{"formula": "Ti2RuSeS2", "sg": "C2", "xc": "PBEsol", "average distance from the Ru site to its 6 nearest neighbors [Å]": 2.493}
{"formula": "GaP", "sg": "R-3m", "case": "+1% biaxial strain in the (11-20) plane", "xc": "WC", "calculated energy band gap [eV]": 0.6, "experiment": "unstrained GaP (F-43m): band gap 2.24 eV (300 K)"}
{"formula": "ZrNb7N8", "sg": "Cmmm", "xc": "r2SCAN", "calculated energy band gap [eV]": 0.0}
{"formula": "D019 trititanium aluminide", "xc": "LDA", "V/N [Å³ per atom]": 16, "experiment": "volume 16.72 Å³/atom (300 K, diffraction)"}
{"formula": "HfSiC2", "sg": "P3m1", "xc": "PBEsol", "electron effective mass m* [m_e]": 0.34}
{"formula": "Li3SbNi2O6", "sg": "C2/m", "case": "C2/m ordered phase, 56% dissimilar pairs", "xc": "PBEsol", "calculated energy band gap [eV]": 0.8}
{"formula": "ordered Zr0.25Ti0.75O2", "sg": "C222", "case": "uniaxially strained by +0.5% along [010]", "xc": "r2SCAN+rVV10", "electron effective mass m* [m_e]": 0.70}
{"formula": "Na2PbSnO4", "sg": "P-6m2", "xc": "PBE+D3(BJ)", "remark": "doubtful: it includes the strain energy of another functional's geometry", "formation energy from the elements [eV atom⁻¹]": -1.4}
{"formula": "Hf2ZrGeO8", "sg": "P2", "xc": "MACE-MPA-0 (machine-learned potential)", "V/N [Å³ per atom]": 14}
{"formula": "ZrReS2Te2", "sg": "P-6m2", "case": "pressure: 1.5 GPa", "xc": "r2SCAN+rVV10", "V/N [Å³ per atom]": 22}
{"formula": "Bi2Te", "sg": "P-3m1", "case": "under biaxial strain of +1.5% in the (0001) plane", "xc": "LDA", "strain energy Es [meV atom⁻¹]": 1.931, "avg. in-plane stress (+ = tension) [GPa]": 0.582}
{"formula": "In3AlPAs3", "sg": "P3m1", "xc": "PBE+D3(BJ)", "calculated smallest valence-to-conduction band gap at the same k-point [eV]": 0.325}
{"formula": "boron nitride", "sg": "P-6m2", "case": "pressure: 1 GPa", "xc": "rev-vdW-DF2", "lowest ω_opt(Γ) (< 0 if imaginary) [1/cm]": 55.47}
{"formula": "MnFeAs", "sg": "P4/nmm", "xc": "PBEsol", "formation energy from the elements [eV atom⁻¹]": -0.2}
{"formula": "LiBiZrTiO6", "sg": "Cm", "xc": "MACE-MPA-0 (machine-learned potential)", "lowest ω_opt(Γ) (< 0 if imaginary) [1/cm]": 57.75}
{"formula": "ordered MoAs0.75P0.25", "sg": "C2", "case": "under biaxial strain of +1% in the (100) plane", "xc": "PET-OMat-S (machine-learned potential)", "V/N [Å³ per atom]": 16}